{"compound": "InGeTe3", "space_group": "R-3, rhombohedral", "system": "ε_biax = -4.5% in the (0001) plane, all other strains zero", "method": "HSE06+D3", "theoretical Eg (direct) [eV]": 0.600, "strain energy Es [meV per atom]": 45.46, "mean in-plane stress σ∥ (positive = tensile) [GPa]": -5.370}
{"compound": "Ga2In4Se5S", "space_group": "P3m1, trigonal", "system": "under an applied pressure of 8 GPa", "method": "HSE06+D3", "theoretical Eg (direct) [eV]": 1.576, "directionally averaged hole effective mass (harmonic mean) [m_e]": 0.306}
{"compound": "MgC2", "space_group": "P42/mnm", "system": "+1.6% biaxial strain in the (001) plane, other dimensions held", "method": "HSE06", "theoretical Eg (direct) [eV]": 4.121, "median energy of optical transitions [eV]": 8.353, "strain energy Es [meV per atom]": 4.809, "mean in-plane stress σ∥ (positive = tensile) [GPa]": 3.742}
{"compound": "AlYBaO4", "space_group": "Imma, orthorhombic", "method": "HSE06", "theoretical Eg (direct) [eV]": 4.357}
{"compound": "Zr2HfS6", "space_group": "P-3m1, trigonal", "method": "LAK", "theoretical Eg (direct) [eV]": 0.749}
{"compound": "SrBaO2", "space_group": "P-6m2, hexagonal", "system": "uniaxially strained by +1% along [11-20]", "method": "rSCAN", "theoretical Eg (direct) [eV]": 3.322}
{"compound": "BiO2", "space_group": "C2/c, monoclinic", "experiment": "band gap = 2.0 eV (powder)", "method": "LAK", "theoretical Eg (direct) [eV]": 1.818}
{"compound": "γ-PdCl2", "space_group": "P21/c, monoclinic", "method": "r²SCAN+rVV10", "theoretical Eg (direct) [eV]": 1.134}